DFT results

DFT-PBEsol gives a Nb_Zr center (site 2 of 2) in ordered Zr0.5Ti0.5Si (Pmc21) (25% Nb) a density of states within about 0.4 eV of the Fermi level of 0.390 states/eV per atom.
LAK gives Nb8Ni2SnSi (P422) (remark: doubtful: it includes the strain energy of another functional's geometry) an energy of formation of -0.11 eV/atom.
DFT-r2SCAN predicts that CrF3 (R-3c) has a largest spin moment on one atom of 2.863 μB. Experiment gives it an ordered moment of 3 μB (for Cr, 4.2 K).
SevenNet-0 (machine-learned potential) gives Hf3C2N (Immm) an energy of formation of -1.31 eV/atom.
DFT-PBEsol gives a neutral Va_Zr center in ordered Hf0.6Zr0.4N (R-3m) (30-atom cell, from the pure elements) (remark: doubtful: it includes the strain energy of another functional's geometry) a defect formation energy of 3.47 eV.
r²SCAN+D4 predicts that InGa2AlO6 (Cm) has a volume of 10.9 Å³/atom.
DFT-PBEsol predicts that a Sn_Sb center in zinc-blende AlSb (1 in 16) has a substitution energy of 1.02 eV.
DFT-PBEsol predicts that a sheet of BN (P-6m2) (4 layers) (remark: doubtful) has an ionization energy of 5.95 eV.
DFT-PBEsol gives Zr substituting for Sc in ScTaPd6 (P4/mmm) (1 in 4) a substitution energy of 0.93 eV.
DFT-PBE gives the (11-20) facet of BaCd2P2 (P-3m1) (6.7 Å film) a calculated smallest direct gap of 0.508 eV. When bulk BaCd2P2 (P-3m1) is measured, the band gap is 1.51 eV (extrapolated with Varshni's formula, for 0 K, by photoluminescence).
DFT-PBE gives the (110) facet of Mn2CoAu (P4/mmm) (6.3 Å film) (remark: not the ground state; doubtful: it includes the strain energy of another functional's geometry) a surface energy of 1.54 J/m2.
MACE-MPA-0 (machine-learned potential) gives a S_C center in VNbC2 (P-6m2) (1 in 18) a substitution energy of -0.80 eV.